We ran HSE12 on Sr<sub>2</sub>AgCuSe<sub>4</sub> [C2/m] and found that its computed smallest direct gap is 1.254 eV. We ran HSE12 on zirconia [P4<sub>2</sub>/nmc] (uniaxial [001] strain of +2%, laterally clamped) and found that its computed smallest direct gap is 6.344 eV. As measured, ZrO2 (tetragonal, P42/nmc) has a smallest direct gap of 5.87 eV (film, nanostructure, 5 nm layers in Al2O3 nanolaminate, Al2O3 absorption subtracted, optical transmission and reflection). We ran v2-sregTM on As2SSe2 [R-3m] (-2.25% biaxial strain in the (0001) plane) and found that its computed smallest direct gap is 0.651 eV. When AgInAt<sub>4</sub> [I-4] (-1.6% equibiaxial strain in (001)) is calculated with r2SCAN meta-GGA, the computed smallest direct gap is 1.618 eV. We ran PBEsol+D3(BJ) on CdAlGaSe<sub>3</sub>Te [P1] (under biaxial strain of +3% in the (100) plane, other dimensions fixed) and found that its computed smallest direct gap is 1.407 eV. When lanthanum niobate [Cmc2<sub>1</sub>] is calculated with B3LYP, the computed smallest direct gap is 5.039 eV. Measurements on LaNbO4 (monoclinic fergusonite, C2/c) find a band gap of 4.35 eV (powder, UV-vis diffuse reflectance). We ran r²SCAN0 on RbKNaAs [P6<sub>3</sub>mc] (lattice parameters set to RbKNaSb values) and found that its computed smallest direct gap is 1.196 eV. When HgZn3S4 [Cm] (at 1 GPa) is calculated with r²SCANh, the computed smallest direct gap is 2.258 eV. We ran MS1 on Ca2CN2O [R-3m] and found that its computed smallest direct gap is 4.535 eV. When CaMgTl<sub>2</sub>BrCl<sub>5</sub> [P1] (pressurized to 1 GPa) is calculated with HSE06 hybrid DFT, the computed smallest direct gap is 4.612 eV. We ran TASK on BaSr3S4 [P4/mmm] and found that its computed smallest direct gap is 3.820 eV. When ScInAl2N4 [I-4] is calculated with DD-r²SCANH, the computed smallest direct gap is 4.401 eV. When MgHgS<sub>2</sub> [P3m1] (uniaxial [1-100] strain of +2.25%, laterally clamped) is calculated with HSE06 hybrid DFT, the computed smallest direct gap is 1.431 eV, the E(ε) − E(0) is 3.270 meV per atom and the uniaxial stress σ (positive in tension) is 1.903 GPa. When Ca<sub>4</sub>Ga<sub>6</sub>O<sub>13</sub> [I-43m] (lattice parameters set to Ca<sub>4</sub>Al<sub>6</sub>O<sub>13</sub> values) is calculated with DFT (PBEsol), the computed smallest direct gap is 3.377 eV. We ran HISS on GaAl<sub>5</sub>P<sub>5</sub>As [Cm] (+1% equibiaxial strain in (001)) and found that its computed smallest direct gap is 2.893 eV. When gallium nitride (under biaxial strain of +3% in the (10-10) plane, other dimensions fixed) is calculated with mBJ, the computed smallest direct gap is 2.627 eV. When unstrained GaN (hexagonal, P63mc) is measured, the band gap is 3.44 eV (298 K). We ran evGW@r²SCAN on 3R-silver gallium oxide (under +6.75% shear between [1-100] and [11-20]) and found that its computed smallest direct gap is 3.681 eV. Measurements on unstrained AgGaO2 (Pna21) find a band gap of 2.2 eV (powder). When Ag<sub>2</sub>HgSnS<sub>4</sub> [I-42m] (uniaxial [001] strain of +1%, laterally clamped) is calculated with HSE06 hybrid DFT, the computed smallest direct gap is 1.012 eV, the E(ε) − E(0) is 0.517 meV per atom and the uniaxial stress σ (positive in tension) is 0.669 GPa. When unstrained Ag2HgSnS4 (wurtzite-stannite, Pmn21) is measured, the band gap is 1.32 eV. When Ruddlesden–Popper Sr<sub>4</sub>Ti<sub>3</sub>O<sub>10</sub> (-0.8% equibiaxial strain in (110)) is calculated with HSE06 hybrid DFT, the computed smallest direct gap is 3.657 eV. When In<sub>3</sub>GaP<sub>3</sub>As [Amm2] (under biaxial strain of +3% in the (001) plane, other dimensions fixed) is calculated with HSE06 hybrid DFT, the computed smallest direct gap is 0.795 eV, the E(ε) − E(0) is 20.38 meV per atom and the mean in-plane stress σ<sub>∥</sub> (positive = tensile) is 4.083 GPa. We ran DSH on Li3TaO4 [C2/m] (-1% biaxial strain in the (001) plane) and found that its computed smallest direct gap is 5.483 eV. Experiment gives unstrained Li3TaO4 (alloy, Fm-3m) a smallest direct gap of 4.95 eV (diffuse reflectance). When aluminum phosphide [P4<sub>2</sub>/mnm] (+1.5% equibiaxial strain in (100)) is calculated with evGW@r²SCAN, the computed smallest direct gap is 2.769 eV. Measurements on unstrained AlP (F-43m) find a smallest direct gap of 3.55 eV (300 K). When Rb2PbZnF6 [Fm-3m] (at 5 GPa) is calculated with vdW-DF, the computed smallest direct gap is 5.103 eV. When beryllium sulfide [P4<sub>2</sub>/mnm] is calculated with RS-DDH, the computed smallest direct gap is 5.318 eV. When KH<sub>2</sub>I [Pmmn] is calculated with HSE06+D3, the computed smallest direct gap is 5.353 eV. We ran CAM-B3LYP on Hf<sub>2</sub>S<sub>3</sub>Se [Pm] and found that its computed smallest direct gap is 4.398 eV. We ran HSE06 hybrid DFT on Rb<sub>2</sub>Ga<sub>2</sub>SiGe [P-6m2] and found that its computed smallest direct gap is 0.867 eV. When CsSn2F5 [I4/mmm] is calculated with HISS, the computed smallest direct gap is 4.402 eV. When Ba<sub>3</sub>Sr<sub>4</sub>O<sub>7</sub> [Immm] is calculated with SCAN0, the computed smallest direct gap is 4.840 eV. We ran r2SCAN meta-GGA on Li4CuNBrCl [Imm2] (+0.5% biaxial strain in the (010) plane) and found that its computed smallest direct gap is 1.522 eV. When beryllium oxide [P6<sub>3</sub>/m] (pressurized to 1.5 GPa) is calculated with DD-r²SCANH, the computed smallest direct gap is 10.36 eV. Measurements on BeO (P63mc) at ambient pressure find a band gap of 10.5 eV (300 K, average over anisotropy). We ran HSE06 hybrid DFT on Mg2SeTe [P4/mmm] and found that its computed smallest direct gap is 1.654 eV.